DFT results

Calculations on nickel oxide (space group P4$_2$/mmc) with PBEsol yield an a-axis lattice constant of 2.782 Å, a unit-cell edge length c of 4.959 Å, a theoretical density of 6.462 g/cm3, a mean distance to the closest neighbouring atom of 1.863 Å, a shortest Ni nearest-neighbour distance of 1.863 Å and a longest Ni–X distance (X = first-shell neighbor) of 1.863 Å. As measured, NiO (bunsenite, Fm-3m) has a density of 6.898 g/cm³. With rev-vdW-DF2, we obtain for Mo$_2$S$_2$TeSe (space group P3m1) (+0.5% [11$\bar{2}$0] uniaxial strain) an a-axis lattice constant of 3.292 Å, a unit-cell edge length c of 25.70 Å, a theoretical density of 6.352 g/cm3, a mean distance to the closest neighbouring atom of 2.491 Å, a shortest Te nearest-neighbour distance of 2.714 Å and a longest Te–X distance (X = first-shell neighbor) of 2.718 Å. With LDA, we obtain for Cu$_2$SBr$_2$ (space group Pmmm) a lowest optical-branch frequency at the BZ center (negative for an imaginary mode) of 18.54 cm-1. Calculations on PbSnS$_2$ (space group R$\bar{3}$m) with PBE yield a cell volume per atom of 26 Å³/atom. Calculations on NaAgClBr (space group R3m) (+2% equibiaxial strain in (0001)) with PBE yield an a-axis lattice constant of 4.226 Å, a unit-cell edge length c of 19.24 Å, a theoretical density of 4.122 g/cm3, a mean distance to the closest neighbouring atom of 2.857 Å, a shortest Br nearest-neighbour distance of 2.871 Å and a longest Br–X distance (X = first-shell neighbor) of 3.060 Å. Calculations on Ag$_2$TaNbO$_6$ (space group P4/m) with revPBE yield a reciprocal of the direction-averaged inverse hole effective mass of 0.829 m0. With SevenNet-l3i5 (machine-learned potential), we obtain for Hg$_2$PF (space group R3m) a cell volume per atom of 25 Å³/atom. Calculations on Fe5Co2MnNi2 (space group P4/mmm) (-3% uniaxial strain along [100], other dimensions held) with MEAM (force field) yield an E$_{strained}$ − E$_{unstrained}$ of 7.273 meV/atom and a stress along the uniaxial loading direction (positive for tension) of -6.892 GPa. Calculations on ordered Ge$_{0.5}$Si$_{0.5}$O$_2$ (space group C2) (-1.5% axial strain along [001] at fixed cross-section) with PBEsol yield a mean distance to the closest neighbouring atom of 1.673 Å, a shortest Si nearest-neighbour distance of 1.617 Å and a longest Si–X distance (X = first-shell neighbor) of 1.628 Å. Calculations on ordered Cd$_{0.25}$Zn$_{0.75}$S (space group Amm2) with HSE06@PBE yield a calculated band gap of 2.9 eV. In the lab, Cd0.25Zn0.75S (alloy, P63mc) shows a band gap of 3.2 eV (film, optical absorption). Calculations on ordered Ga$_{0.75}$Al$_{0.25}$N (space group Pm) with HSE03 yield a calculated band gap of 3.5 eV. In the lab, Ga0.75Al0.25N (alloy) shows an optical gap of 4.2 eV (film, nanostructure, 10 K, approximate absorption edge, waveguide layer in GaN quantum dot heterostructure, photoluminescence excitation). Calculations on Rb$_2$MnTe$_2$ (space group Ibam) (-1.5% equibiaxial strain in (001)) with PET-OMat-S (machine-learned potential) yield a cell volume per atom of 40 Å³/atom. In the lab, unstrained Rb2MnTe2 (Ibam) shows a volume of 39.08 Å³/atom (diffraction). With PBE, we obtain for Co$_2$PtNi (space group Cmmm) a cell volume per atom of 12 Å³/atom. Calculations on K$_2$Hf$_2$O$_5$ (space group Pnna) (under biaxial strain of -2.25% in the (001) plane, other dimensions fixed) with PBEsol yield a mean distance to the closest neighbouring atom of 2.118 Å, a shortest K nearest-neighbour distance of 2.478 Å and a longest K–X distance (X = first-shell neighbor) of 2.662 Å. Calculations on Ba$_3$ZrHf$_2$O$_9$ (space group Cmmm) with vdW-DF-cx yield a cell volume per atom of 15 Å³/atom. Calculations on Sr2ZrSnO6 (space group P4/mbm) with SevenNet-l3i5 (machine-learned potential) yield an E$_{form}$ of -2.7 eV atom⁻¹.